Computed values

rVV10 predicts that zinc-blende AlP (space group F-43m) has a C33 of 125 GPa, a C44 of 62.3 GPa and a C66 of 62.3 GPa.
r2SCAN+D4 predicts that Fe2B2O5 (space group P-1) has a spin moment of iron of 3.38 μB.
rev-vdW-DF2 predicts that vacancy-ordered double perovskite Rb2SnBr6 (space group Fm-3m) has an atomic volume of 33.5 Å³/atom.
In experiments on MgCr2O4 (I41/amd), the ordered moment is 1.63 μB (for Cr, neutron powder diffraction). revTPSS gives MgCr2O4 (space group Cmcm) a spin moment of chromium of 2.26 μB.
As measured, Ti (P63/mmc) has a shear modulus of 43.8 GPa (293 K), a Young's modulus of 120 GPa (typical value), a Poisson's ratio of 0.34 (>99% purity), a C11 of 162.4 GPa (single crystal, 300 K), a C12 of 90 GPa (α (hcp), single crystal, 298 K) and a C13 of 66 GPa (experimental value quoted from Landolt-Börnstein). MS2 predicts that α-Ti (space group P63/mmc) has an isotropic shear modulus of 61.0 GPa, an orientation-averaged Young's modulus of 157 GPa, an isotropic transverse contraction ratio of 0.285, a C11 of 205 GPa, a C12 of 83.1 GPa and a C13 of 77.2 GPa.
As measured, KCl (Fm-3m) has a band gap of 8.7 eV. r2SCAN+rVV10 with independent particles and G0W0's gap, where absorption reaches 1 per μm predicts that rock-salt KCl (space group Fm-3m) (on the r2SCAN+rVV10 structure) has a calculated optical gap E_opt of 8.60 eV.
r2SCAN0 predicts that B20 CoSi (space group P213) has a magnetic moment per atom of 0.50 μB/atom.
r²SCAN gives AlB2-type LuB2 (space group P6/mmm) a crystal cohesive energy of 6.30 eV atom⁻¹.
As measured, FeF2 (P42/mnm) has a formation enthalpy of -711.3 kJ/mol (298 K). r2SCAN+U gives rutile FeF2 (space group P42/mnm) a formation energy from the elements of -2.54 eV atom⁻¹.
In experiments on BeAl2O4 (Pnma), a = 9.396, b = 5.471, c = 4.424 Å (298 K, diffraction, on the paper's own axes). PBE+D3 gives olivine-type BeAl2O4 a lattice constant a of 9.432 Å, a b-axis length of 5.491 Å and a lattice parameter c of 4.436 Å.
As measured, CoCr2O4 (Fd-3m) has a saturation moment per atom of 0.0257 μB (spinel). PBE0 predicts that spinel CoCr2O4 (space group Fd-3m) has a magnetic moment per atom of 0.43 μB/atom.
When CsCl (Pm-3m) is measured, the refractive index is 1.64 (at 589.3 nm). HSE06 gives α-CsCl (space group Pm-3m) (remark: of the electrons alone, at long wavelengths) an index of refraction of 1.62 and a n_max − n_min of 0.000.
As measured, GaF3 (R-3c) has a formation enthalpy of -1163 kJ/mol, or -3.0134 eV/atom (298 K). RPA predicts that alpha-GaF3 (r2SCAN-optimized structure) has a formation energy from the elements of -2.81 eV atom⁻¹.
As measured, AgGaTe2 (I-42d) has a band gap of 1.32 eV (chalcopyrite, 300 K). BEEF-vdW gives AgGaTe2 (space group I-42d) a calculated energy gap of 0.14 eV.
In experiments on BiB3O6 (C2), the bulk modulus is 38 GPa (high-pressure powder XRD). HSEsol, Reuss's bound, as under hydrostatic pressure predicts that BIBO (BiB3O6) has a bulk modulus K of 26 GPa.
revPBE predicts that 211 MAX phase Ta2AlC (remark: the same as without the splitting, since it is a metal in revPBE) has a maximum Gamma-point phonon wavenumber with the LO-TO correction of 653 1/cm.